Simulation summary

When MgPd2Ga in P4/mmm, tetragonal is calculated with SevenNet-l3i5 (machine-learned potential), the volume is 15.5 Å³/atom.

We ran mTASK on SrAl2TeSe3 in Aem2, orthorhombic and found that its hole mass (harmonic mean over directions) is 0.738 m_e.

We ran MS-B86bl on SrCr2Sb2 in P-3m1, trigonal and found that its formation energy is -0.26 eV/atom.

We ran HSE on Sn3Ge4C in P3m1, trigonal (+2% uniaxial strain parallel to [0001]) and found that its energy relative to the unstrained cell is 4.462 meV/atom and its uniaxial stress, positive in tension is 2.898 GPa.

We ran r²SCAN on Ru3Rh2Ag in P3m1, trigonal and found that its density is 12.06 g/cm³, its mean distance to the nearest neighbour is 2.643 Å, its lattice constant a is 2.698 Å, its lattice constant c is 13.47 Å and its mean distance from the Rh site to its 12 nearest neighbours is 2.711 Å.

When Sr2Co3O5 in Immm, orthorhombic is calculated with r²SCAN (remark: doubtful: the cell isn't fully relaxed), the magnetic moment is 0.81 μB/atom.

We ran LDA on wurtzite indium mononitride (-4.5% (10-10) biaxial strain) and found that its energy relative to the unstrained cell is 45.37 meV/atom and its mean in-plane stress, positive in tension is -10.53 GPa.

We ran r²SCAN on scandium oxysulphide in P-3m1, trigonal (-3% uniaxial strain parallel to [0001]) and found that its volume is 13.4 Å³/atom. Experiment gives unstrained Sc2O2S (P63/mmc) a volume of 13.43 Å³/atom (diffraction).

We ran PET-OMat-S (machine-learned potential) on MgCu2WO6 in R3, rhombohedral and found that its elastic constant C44 is 37.70 GPa, its Poisson's ratio (Hill average) is 0.353, its longitudinal speed of sound in a polycrystal is 5.502 km/s, its transverse speed of sound in a polycrystal is 2.620 km/s and its elastic Debye temperature is 394.4 K.

When LaYRu2Co2B4 in C222 is calculated with r²SCAN, the lattice constant a is 5.331 Å, the lattice constant b is 9.785 Å, the lattice constant c is 5.335 Å, the density is 7.053 g/cm³, the mean distance to the nearest neighbour is 2.255 Å and the shortest distance from Co to its first shell of neighbours is 2.047 Å.

When rock-salt MgSe in Fm-3m (+2.4% uniaxial strain along [001]) is calculated with r²SCAN, the volume is 20.8 Å³/atom.

We ran GGA-PBEsol on CeCuGe in P6_3/mmc, hexagonal and found that its lattice constant a is 4.200 Å, its density is 7.789 g/cm³, its mean distance to the nearest neighbour is 2.649 Å, its shortest distance from Ce to its first shell of neighbours is 3.098 Å and its longest distance from Ce to its first shell of neighbours is 3.098 Å. Experimentally, it has a = 4.302, c = 7.919 Å (diffraction).